Sr2RuNbO6 in I4/m, (100) surface, 5.6 Å film
functional: PBEsol
remark: doubtful
density of states within about 0.2 eV of the Fermi level: 0.167 states/eV per atom
spin polarisation near the Fermi level: -86.61 %

PtCoSi<sub>2</sub> in P2<sub>1</sub>
functional: PBE
volume: 12.8 Å³/atom

Rb<sub>3</sub>CsBr<sub>2</sub>I<sub>2</sub> in I4mm
functional: PBEsol
density: 4.296 g/cm³
mean distance to the nearest neighbour: 3.649 Å
lattice constant a: 6.029 Å
lattice constant c: 17.08 Å
mean distance from Cs to its 14 nearest neighbours: 3.954 Å
mean distance from Rb to its 14 nearest neighbours: 3.934 Å

tantalum disilicide in P3<sub>2</sub>12, neutral vacancy on the Si sublattice (V<sub>Si</sub>) (site 1 of 2), supercell size: 27 atoms, chemical potential limit: Si-rich
functional: r²SCAN
formation energy: 2.11 eV

gallium(II) sulfide, two-dimensional (2D) nanosheet
functional: HSE06@PBE
ionization potential: 6.77 eV

HfTiSrBaO<sub>6</sub> in I-4
functional: MACE-MPA-0 (machine-learned potential)
volume: 13.6 Å³/atom

Ru, (111) film, about 11 Å thick
functional: r²SCAN
density of states within about 0.2 eV of the Fermi level: 1.192 states/eV per atom

2H-BaMnO3 in P63/mmc
functional: PBE
largest spin moment on one atom: 2.693 μB
measured: ordered moment = 1.31 μB (for Mn, 1.7 K, neutron powder diffraction)

Mo2CoAl in F-43m, neutral Mo vacancy (next to 4 Co and 4 Mo), 32-atom cell
functional: PBE
density of states within about 0.4 eV of the Fermi level: 0.996 states/eV per atom

AlGa<sub>2</sub>P<sub>3</sub> in P6<sub>3</sub>mc, Si at the P position (Si<sub>P</sub>) (next to 3 Al and 1 Ga), sublattice concentration 1/18
functional: PET-OMat-S+D3(BJ) (machine-learned potential)
substitution energy: 2.25 eV

NiRu in P4/mmm, (1 0 1) facet, slab thickness = 8.5 Å
functional: BLYP
work function: 4.52 eV

Ga<sub>2</sub>BSbAs<sub>2</sub> in P3m1, (11-20) facet, slab thickness = 9.7 Å
functional: HSEsol
theoretical smallest direct gap: 1.433 eV